{"compound": "Cs2TlMnH6", "space_group": "Fm-3m, no. 225", "method": "PBEsol", "magnetic moment per atom [Bohr magnetons per atom]": 0.4}
{"compound": "CdZnMn4O8", "space_group": "F222, no. 22", "method": "RPBE", "magnetic moment per atom [Bohr magnetons per atom]": 0.0}
{"compound": "Fe3Ni3O8", "space_group": "Imm2, no. 44", "system": "uniaxial ε_[001] = +1.6%, ε⊥ = 0", "method": "LDA", "remark": "doubtful", "magnetic moment per atom [Bohr magnetons per atom]": 0.4}
{"compound": "MnFe6Co", "space_group": "P4/mmm, no. 123", "system": "biaxial ε∥ = -1.5%, (001) plane", "method": "TPSS", "magnetic moment per atom [Bohr magnetons per atom]": 2.0}
{"compound": "rutile-type cupric fluoride", "space_group": "P42/mnm, no. 136", "method": "LDA", "magnetic moment per atom [Bohr magnetons per atom]": 0.0}
{"compound": "ilmenite-type MnSnO3", "space_group": "R-3", "system": "at 12 GPa", "method": "r2SCAN", "magnetic moment per atom [Bohr magnetons per atom]": 0.0}
{"compound": "MnSiCO", "space_group": "Cm", "system": "-0.75% biaxial strain in the (001) plane", "method": "revTPSS", "magnetic moment per atom [Bohr magnetons per atom]": 0.0}
{"compound": "Sn2FeNbO6", "space_group": "Pmm2", "system": "+0.8% uniaxial strain along [010]", "method": "rev-vdW-DF2", "magnetic moment per atom [Bohr magnetons per atom]": 0.5}
{"compound": "RhPt2Pd2Au3", "space_group": "P2/m, no. 10", "system": "under biaxial strain of -3% in the (001) plane, other dimensions fixed", "method": "PBE", "remark": "doubtful", "magnetic moment per atom [Bohr magnetons per atom]": 0.0}
{"compound": "NbFeCo3Cu3", "space_group": "P-4m2", "method": "LDA", "magnetic moment per atom [Bohr magnetons per atom]": 0.6}
{"compound": "sodium ferrite (NaFeO2)", "space_group": "R-3m, no. 166", "method": "HSE03", "remark": "doubtful: the run may have ended in a false, metastable or unconverged electronic or spin state", "magnetic moment per atom [Bohr magnetons per atom]": 0.2}
{"compound": "NiBrI", "system": "sheet, on the lattice of NiClI", "method": "PBEsol", "magnetic moment per atom [Bohr magnetons per atom]": 0.6}
{"compound": "Ti4Co5Ni", "space_group": "P4/mmm, no. 123", "method": "PBE", "magnetic moment per atom [Bohr magnetons per atom]": 0.1}
{"compound": "Co3Mn2S2", "space_group": "R-3m", "method": "PBE", "magnetic moment per atom [Bohr magnetons per atom]": 1.0}
{"compound": "MnCoNi", "space_group": "P3m1, no. 156", "system": "under biaxial strain of +3% in the (0001) plane, other dimensions fixed", "method": "PBEsol", "remark": "doubtful", "magnetic moment per atom [Bohr magnetons per atom]": 0.5}
{"compound": "SrFe2Ge2O7", "space_group": "Cmcm", "method": "PBE+U", "magnetic moment per atom [Bohr magnetons per atom]": 0.0}
{"compound": "kalininite (zinc thiochromite)", "method": "PBE", "magnetic moment per atom [Bohr magnetons per atom]": 0.9, "measured": "saturation moment per atom = 0.8571 μB (single crystal, in a saturating field, 1.5 K, pulsed-field magnetisation)"}
{"compound": "SRO (SrRuO3)", "space_group": "Imma, no. 74", "system": "biaxial ε∥ = +1.5%, (001) plane", "method": "PBE", "magnetic moment per atom [Bohr magnetons per atom]": 0.4, "measured": "unstrained SrRuO3 (orthorhombic distorted perovskite (GdFeO3 type), Pnma): saturation moment per atom = 0.28 μB (high-field magnetization)"}
{"compound": "CoTi", "space_group": "Pm-3m, no. 221", "method": "PBE", "remark": "doubtful", "magnetic moment per atom [Bohr magnetons per atom]": 0.0}
{"compound": "Y2CoAg", "space_group": "P4/mmm, no. 123", "method": "LDA", "magnetic moment per atom [Bohr magnetons per atom]": 0.1}
{"compound": "Tl2VCS", "space_group": "P-6m2", "system": "spins alternating (10-10) planes", "method": "LDA", "remark": "doubtful", "magnetic moment per atom [Bohr magnetons per atom]": 0.0}
{"compound": "Zr2WVO8", "space_group": "Cmmm, no. 65", "method": "PBEsol", "magnetic moment per atom [Bohr magnetons per atom]": 0.2}
{"compound": "triiron aluminide (Fe3Al)", "space_group": "P63/mmc, no. 194", "system": "P = 12 GPa", "method": "PBE", "magnetic moment per atom [Bohr magnetons per atom]": 1.6, "measured": "Fe3Al (Fm-3m) at ambient pressure: saturation moment per atom = 1.3 μB"}
{"compound": "PbRuO3", "space_group": "Pm-3m, no. 221", "system": "P = 2.5 GPa", "method": "r2SCAN", "magnetic moment per atom [Bohr magnetons per atom]": 0.4}